[DFT-HSE06] NaCdVO4 in Cmcm, Cl substituting for O (2-fold site), 1 in 16: calculated largest eigenvalue gap in the neighborhood of the Fermi level = 2.783 eV, calculated electronic gap between occupied and empty levels = 2.783 eV, total spin moment per cell = 1 μB
[DFT-HSE06] Mg2SiO4 in Cmc21, Pt substituting for Si, 1 in 10: calculated largest eigenvalue gap in the neighborhood of the Fermi level = 4.361 eV, calculated electronic gap between occupied and empty levels = 4.361 eV [experiment: undoped Mg2SiO4 (forsterite, Pnma): band gap = 8.8 eV]
[DFT-HSE06] AgHg2GaTe4 in I-42m: calculated largest eigenvalue gap in the neighborhood of the Fermi level = 0.550 eV, calculated electronic gap between occupied and empty levels = 0.550 eV
[DFT-PBEsol] HfSn2S2Se4, As substituting for S in a sheet, 1 in 6: calculated largest eigenvalue gap in the neighborhood of the Fermi level = 0.290 eV, calculated electronic gap between occupied and empty levels = 0.000 eV
[HSE06+D3(BJ)] ordered Sb₂Se₀.₅Te₂.₅ in No. 160, point defect Sn_{Sb} (site 2 of 4), sublattice concentration 1/16: calculated largest eigenvalue gap in the neighborhood of the Fermi level = 0.423 eV, calculated electronic gap between occupied and empty levels = 0.000 eV
[optB88-vdW] Ga4Al4N7P in Cm, neutral Al vacancy (site 2 of 4), 32-atom cell (remark: doubtful: a label or description may not fit the structure that was computed): calculated largest eigenvalue gap in the neighborhood of the Fermi level = 0.441 eV, calculated electronic gap between occupied and empty levels = 0.000 eV
[HSEsol] CuBC4N4 in P-43m: calculated largest eigenvalue gap in the neighborhood of the Fermi level = 4.881 eV, calculated electronic gap between occupied and empty levels = 4.881 eV
[DFT-r2SCAN] Y2I3 in C2/m, neutral I vacancy (site 3 of 3), 30-atom cell: calculated largest eigenvalue gap in the neighborhood of the Fermi level = 0.650 eV, calculated electronic gap between occupied and empty levels = 0.650 eV
[HISS] hexagonal zinc telluride in No. 186, point defect P_{Zn}, sublattice concentration 1/18: calculated largest eigenvalue gap in the neighborhood of the Fermi level = 1.321 eV, calculated electronic gap between occupied and empty levels = 1.321 eV, total spin moment per cell = 1 μB, maximum atom-resolved spin moment = 0.489 μB [experiment: ZnTe (P63mc): band gap = 2.3 eV (nanostructure, micro-photoluminescence of single nanowires at room temperature)]
[DFT-HSE06] clinopyroxene magnesium metagermanate, point defect Ru_{Ge}, sublattice concentration 1/8: calculated largest eigenvalue gap in the neighborhood of the Fermi level = 2.779 eV, calculated electronic gap between occupied and empty levels = 2.779 eV [experiment: undoped MgGeO3 (Pbca): optical gap = 5.68 eV (polycrystal, 295 K, diffuse reflectance)]
[DFT-HSE06] Th₂NAsO in No. 156: calculated largest eigenvalue gap in the neighborhood of the Fermi level = 1.549 eV, calculated electronic gap between occupied and empty levels = 1.549 eV
[DFT-HSE06] NbRhCuIn in F-43m: calculated largest eigenvalue gap in the neighborhood of the Fermi level = 0.339 eV, calculated electronic gap between occupied and empty levels = 0.339 eV